When a bismuth-on-arsenic substitution (next to 1 Al and 3 Ga) in Al3As8Ga5 (P-4m2) (on 1 of 32 sublattice sites) is calculated with DD-RSH-CAM, the calculated width of the largest electronic gap close to EF is 1.722 eV and the calculated energy of the lowest unoccupied state relative to the highest occupied state is 1.722 eV. We ran HISS on a molybdenum-on-phosphorus substitution in Cu3PSe4 (copper selenophosphate) (I-42m) (on 1 of 5 sublattice sites) and found that its calculated width of the largest electronic gap close to EF is 1.055 eV, its calculated energy of the lowest unoccupied state relative to the highest occupied state is 1.055 eV, its total spin moment per cell is 1 μ_B and its highest spin moment of any atom is 0.908 μ_B. As measured, undoped Cu3PSe4 (Pmn21) has a band gap of 1.35 eV (optical band gap). We ran DD-r²SCANH on Co substituting for Rh in AcRhH6 (R-3m) (1 in 4) and found that its calculated width of the largest electronic gap close to EF is 3.590 eV and its calculated energy of the lowest unoccupied state relative to the highest occupied state is 3.590 eV. When a neutral H vacancy in SrH4O2I2 (C2/m) (27-atom cell) is calculated with PBEsol0 (remark: doubtful), the calculated width of the largest electronic gap close to EF is 2.998 eV. When an yttrium-on-titanium substitution in cubic titanium disulfide (Fd-3m) (on 1 of 16 sublattice sites) is calculated with hybrid DFT (HSE06), the calculated width of the largest electronic gap close to EF is 0.356 eV and the calculated energy of the lowest unoccupied state relative to the highest occupied state is 0.000 eV. In experiments on undoped TiS2 (C6, P-3m1), the optical gap is 0.7 eV (298 K, Ti1+xS2, x near 0). When a neutral Zn interstitial in Zn6S5Se (Cm) (36-atom cell) is calculated with r²SCAN+D3(BJ)-ATM, the calculated width of the largest electronic gap close to EF is 1.054 eV and the calculated energy of the lowest unoccupied state relative to the highest occupied state is 0.946 eV. When a ruthenium-on-tungsten substitution in monoclinic zinc tungstate (on 1 of 4 sublattice sites) is calculated with r²SCANh (remark: doubtful), the calculated width of the largest electronic gap close to EF is 1.329 eV. When a neutral nickel self-interstitial in F6GaNiTl (P312) (27 atoms/cell) is calculated with hybrid DFT (HSE06), the calculated width of the largest electronic gap close to EF is 1.331 eV, the calculated energy of the lowest unoccupied state relative to the highest occupied state is 1.331 eV, the total spin moment per cell is 6 μ_B and the highest spin moment of any atom is 1.794 μ_B.